Simulation summary

SnGeS₂ (space group P2₁/m, #11) was studied in PBE+SOC (remark: doubtful: it includes the strain energy of another functional's geometry), where its energy of formation equals -0.4 eV per atom.

VW₃ (space group Cmmm, #65) (biaxially strained by +0.8% in the (010) plane) was studied in r²SCAN+SOC, where its volume equals 15 Å³ per atom.

PrN (space group Fm3̄m, #225) (biaxially strained by +0.5% in the (001) plane) was studied in SevenNet-0 (machine-learned potential) (remark: without LO-TO splitting), where its top optical phonon equals 176 cm⁻¹.

Cu₂GaAlO₄ (space group P3̄m1, #164) (biaxially strained by +2% in the (0001) plane) was studied in DFT (PBE), where its lattice constant a equals 3.007 Å, its lattice constant c equals 11.39 Å, its density equals 5.354 g/cm³, its mean distance to the nearest neighbour equals 1.901 Å, its shortest distance from Cu to its first shell of neighbours equals 1.869 Å and its longest distance from Cu to its first shell of neighbours equals 1.873 Å.

Within PET-OMat-S (machine-learned potential), Sr₃Zr₃In₂C₂ (space group P4̄m2, #115) is found to have a volume of 24 Å³ per atom.

GeHf₂O₆ (space group C222, #21) was studied in DFT (PBE), where its volume equals 23 Å³ per atom.

HfZrTi₂O₈ (space group C2/m, #12) was studied in TPSS (remark: doubtful: it includes the strain energy of another functional's geometry), where its energy of formation equals -3.3 eV per atom.

Mg2CdZn3O6 (space group Pmmm) was studied in TPSS, where its calculated smallest direct gap equals 1.371 eV.

Y₂GeSiO₇ (space group C2/m, #12) (-1% uniaxial strain parallel to [100]) was studied in PET-OMAD-S (machine-learned potential), where its volume equals 13 Å³ per atom.

Within SevenNet-0+D3(BJ) (machine-learned potential), HfZr₃O₈ (space group I4̄2m, #121) (+1% uniaxial strain parallel to [001]) is found to have an energy relative to the unstrained cell of 0.760 meV/atom and a uniaxial stress, positive in tension of 2.142 GPa.

Within r2SCAN meta-GGA, Ba₃CrO₅ (space group I4/mcm, #140) is found to have a largest spin moment on one atom of 1.810 μB.

As measured, NbO2 (I41/a) has a volume of 11.71 Å³/atom (diffraction). Within DFT (PBEsol), NbO₂ (space group C2/m, #12) is found to have a volume of 13 Å³ per atom.

TiReS4 (space group P-6m2) (on the lattice of WReS4) was studied in DFT-LDA, where its net moment equals 0.0 μB per atom.

Within r2SCAN meta-GGA, Cu₃TeS₃Cl (space group R3m, #160) (remark: doubtful) is found to have a mean electron mass of 0.70 electron masses.

ScAlN₂ (space group R3m, #160) (biaxially strained by +0.75% in the (101̄0) plane) was studied in DFT (PBEsol) (remark: doubtful), where its mean electron mass equals 1.80 electron masses.

cubic RbPbBr₃ was studied in r2SCAN meta-GGA, where its volume equals 41 Å³ per atom.